Simulation summary

| Crystal | Symmetry | Theory | Remark | Volume per atom [A^3/atom] | expt. |
|---|---|---|---|---|---|
| monoclinic ZnB12O24H10 | P2_1/c | LAK | - | 8.9 | volume 8.94 Å³/atom (296 K, diffraction) |
| B31 RhGe | - | PBEsol | - | 14.8 | volume 15.01 Å³/atom (diffraction) |
| antifluorite Rb2O | Fm-3m | r²SCANh | - | 25.4 | volume 25.52 Å³/atom (diffraction) |
| RhSn2 | I4/mcm | MACE-MPA-0 (a learned potential that was trained on PBE), at its own relaxed structure and not DFT's | - | 20.1 | volume 19.37 Å³/atom (diffraction) |
| OsO4 | C2/c | vdW-DF2 | - | 16.9 | OsO4 (C2): volume 16.43 Å³/atom (diffraction) |
| triclinic BiAgP2S6 | P-1 | PBEsol | - | 21.8 | volume 21.67 Å³/atom (293 K, diffraction) |
| Ag2CrO4 | Pnma | PBE+D3 | D3 may have made this false | 13.8 | volume 13.99 Å³/atom (diffraction) |
| orthorhombic BaH2 | Pnma | vdW-DF-cx | - | 17.8 | volume 18.54 Å³/atom (diffraction) |
| α-Sn2Pd | - | r²SCAN | - | 21.9 | volume 21.37 Å³/atom (diffraction) |
| hexagonal PbPt | - | PBE+D3 | - | 22.2 | volume 21.49 Å³/atom (diffraction) |
| Co2FeGa | Fm-3m | vdW-DF-cx | - | 11.3 | volume 11.80 Å³/atom (diffraction) |
| hexagonal In3Lu5 | P6_3/mcm | vdW-DF3-opt2 | - | 26.4 | - |
| Na2ZnSn2S6 | Fdd2 | r²SCANh | - | 25.7 | volume 25.28 Å³/atom (293 K, diffraction) |
| orthorhombic Bi2Pb3S6 | Cmcm | PBEsol | - | 25.3 | volume 25.89 Å³/atom (diffraction) |
| C40 CrSi2 | P6_222 | PET-OMATPES (a learned potential that was trained on r²SCAN), at its own relaxed structure and not DFT's | - | 11.6 | volume 12.02 Å³/atom (diffraction) |
| orthorhombic ZnCs2Ge3Te8 | P2_12_12_1 | PBE | - | 39.9 | volume 35.86 Å³/atom (293 K, diffraction) |
| Ru2MnGe | Fm-3m | HSE06+D3 | - | 12.9 | - |
| geikielite (TiMgO3) | R-3 | optB88-vdW | - | 10.4 | volume 10.26 Å³/atom (diffraction) |
| rocksalt CrN | Fm-3m | r²SCAN-L | - | 8.9 | volume 8.92 Å³/atom (diffraction) |
| B20 PtAl | P213 | r²SCAN | - | 14.5 | - |
| M'-YTaO4 | P2/c | revTPSS | - | 12.3 | volume 12.25 Å³/atom (diffraction) |
| vacancy-ordered double perovskite SnCs2I6 | - | rVV10 | - | 44.0 | volume 43.67 Å³/atom (293 K, diffraction) |
| PtCu3 | Pm-3m | PBE | - | 13.0 | - |
| orthorhombic NiLu | Pnma | revPBE | - | 19.4 | - |
| tetragonal ZnNd2BaO5 | I4/mcm | HSE06 | - | 14.7 | volume 14.72 Å³/atom (diffraction) |
| cubic VTl3S4 | I-43m | vdW-DF3-opt2 | - | 26.5 | volume 26.41 Å³/atom (diffraction) |
| cubic Bi4Pd3Ce3 | I-43d | HSE06 | - | 26.1 | - |
| orthorhombic VNa3B6O13 | P2_12_12_1 | vdW-DF3-opt2 | - | 10.6 | volume 10.77 Å³/atom (273 K, diffraction) |
| cubic In3Ce | Pm-3m | HSE06 | - | 26.4 | volume 25.80 Å³/atom (diffraction) |
| benitoite-type TiBaSi3O9 | - | HSE06+D3 | - | 13.1 | volume 13.31 Å³/atom (diffraction) |
| triclinic Rb2In2Te6O16 | P-1 | r²SCAN+D3 | - | 17.3 | volume 17.27 Å³/atom (298 K, diffraction) |
| GdVO4 | I41/amd | AM05 | - | 13.6 | volume 13.63 Å³/atom (diffraction) |